[GGA-PBEsol] CaGe4O10Sr (P1): theoretical density = 5.109 g/cm3, average nearest-neighbor distance ⟨dNN⟩ = 1.856 angstrom, c-axis lattice parameter = 6.919 angstrom, average distance between Sr and its 8 nearest neighbours = 2.584 angstrom
[GGA-PBEsol] AlGa2In3Sb6 (P2), neutral In vacancy (site 1 of 2), 24-atom cell: computed energy separation between the highest filled and lowest empty states = 0.000 eV
[r²SCAN] AsIn4NP2 (Amm2), neutral P-on-N antisite, 32-atom cell: computed energy separation between the highest filled and lowest empty states = 0.000 eV
[PBEsol+DMFT] FeTa2V (Fm-3m), (110) surface, 4.3 Å film: largest lasting magnetic moment of any d shell in the paramagnetic regime = 0.814 Bohr magnetons, instantaneous d-shell moment (maximum over sites) = 2.047 Bohr magnetons, quasiparticle mass renormalization = 1.502
[GGA-PBEsol] GaPt4Sr2Zn3 (C222), Cu atom occupying a Pt lattice site (site 1 of 3), 1 in 12: energy of substitution = 1.25 eV
[r²SCAN] Bi3La7N2 (Cmmm), (010) surface, 12.7 Å film: surface energy σ = 0.25 J m-2
[PET-MAD-S 1.6 (machine-learned potential)] AsFLaRh (P4/nmm): average volume per atom = 17.7 Å³/atom
[GGA-PBEsol] AlCd4Ga3Y4 (Imm2) (remark: doubtful: the cell and its end members may not have kept one structure): energy of mixing ΔE_mix (reference states: YCdAl and YCdGa, both in space group P63/mmc) = 0.400 meV per atom
[HSE06] Cd2InNaS4 (I-42m), neutral In-on-Na antisite, 32-atom cell, from the pure elements (remark: doubtful: it includes the strain energy of another functional's geometry): formation enthalpy = 2.65 eV
[MACE-MPA-0 (machine-learned potential)] Cl6In2NaSc (R3), Hg atom occupying an In lattice site (site 2 of 2), 1 in 8: energy of substitution = 0.92 eV
[vdW-DF3-opt1] AgRu (R-3m), (11-20) surface, 9.5 Å film: computed energy band gap = 0.00 eV
[HSE06] SrPt4As6 (C2/c), Si substituting for As (site 2 of 3), 1 in 24: computed largest Eg near the Fermi energy = 0.296 eV, computed energy separation between the highest filled and lowest empty states = 0.000 eV
[MS-PBEl] CuNiSiSr (P-6m2): density of states N(E) averaged over approximately EF ± 0.4 eV = 0.473 states/eV per atom
[N12-SX] GaPSe2Te2 (P1): computed energy band gap = 1.68 eV
[r²SCAN+rVV10] 1T-niobium(IV) selenide (P-3m1), Zr atom occupying a Nb lattice site, 11.1% Zr: a-axis lattice constant = 3.520 angstrom, c-axis lattice parameter = 6.257 angstrom, average distance from the dopant site to its 6 nearest neighbors = 2.653 angstrom, lattice volume change on a per-atom basis = 1.602 %
[PET-OMat-S (machine-learned potential)] IrGe (Pnma): enthalpy of formation = -0.32 eV atom⁻¹ [experiment: formation enthalpy -66.21 kJ/mol (direct synthesis calorimetry)]
[r²SCAN] Al2As8Ga5In (R3m), Pb atom occupying an Al lattice site (site 1 of 2), 1 in 6: computed energy separation between the highest filled and lowest empty states = 0.000 eV
[GGA-PBEsol] As4Cd2GeSn (I-4), neutral Cd vacancy (site 2 of 2), 32-atom cell, from the pure elements (remark: doubtful): formation enthalpy = 1.94 eV
[BEEF-vdW] As3Sc4Se (Pm-3m), neutral Se self-interstitial, 32-atom cell, from the pure elements (remark: doubtful: it includes the strain energy of another functional's geometry): formation enthalpy = 4.00 eV
[HISS] Ga2LaSc (Fm-3m), (110) surface, 5.0 Å film: E_vac − EF = 2.94 eV
[GGA-PBEsol] As4Cu2Fe2Sr3 (P-3m1), neutral As-on-Fe antisite, 33-atom cell, from the pure elements: formation enthalpy = 0.31 eV
[PBEsol+SOC] Al6Co5Fe (Cmmm), (010) surface, 6.0 Å film: E_vac − EF = 4.89 eV
[r²SCAN] Au3Y4Zn (Pmm2): density of states N(E) averaged over approximately EF ± 0.4 eV = 0.770 states/eV per atom
[PET-OMat-S (machine-learned potential)] C3Co6In2MgRu3 (C2/m): isotropic aggregate VS = 3.588 km/s, Debye temperature ΘD from the average sound velocity = 518.6 K
[HSE06] F3PdTl (Pm-3m), neutral F vacancy, 40-atom cell (remark: doubtful: the cells may be in different spin or electronic states, so their differences needn't come from the stated change): density of states N(E) averaged over approximately EF ± 0.4 eV = 0.195 states/eV per atom
[GGA-PBEsol] Pb3SeTe2 (Pmmn), (100) surface, 4.5 Å film: electron affinity (EA) = 3.59 eV
[HSE06] Mo7W5 (P2/m), neutral C in an interstitial position, 24-atom cell: density of states N(E) averaged over approximately EF ± 0.4 eV = 0.454 states/eV per atom
[GGA-PBEsol] CoCrMn2 (P4/mmm), (110) surface, 6.0 Å film (remark: doubtful): average nearest-neighbor distance ⟨dNN⟩ = 2.410 angstrom, geometric slab thickness excluding atomic radii = 4.022 angstrom, closest atom–atom distance = 2.373 angstrom
[r²SCAN] D03 Fe3Ga (Fm-3m), Co substituting for Fe (next to 8 Fe), 1 in 24: a-axis lattice constant = 5.791 angstrom, average distance from the dopant site to its 8 nearest neighbors = 2.480 angstrom, lattice volume change on a per-atom basis = -0.169 %
[r²SCAN+SOC] Sc4RuRh2Sn (R-3m): density of states N(E) averaged over approximately EF ± 0.4 eV = 0.462 states/eV per atom
[GGA-PBEsol] ZrFe6Ge6 (P6/mmm), neutral Ge vacancy (site 2 of 3), 39-atom cell (remark: not the ground state): average outward movement of the atoms coordinating the defect site = 0.001 angstrom, maximum change in position of a host atom = 0.115 angstrom
[GGA-PBEsol] Al3BN2P2 (P3m1): density of states N(E) averaged over approximately EF ± 0.4 eV = 0.105 states/eV per atom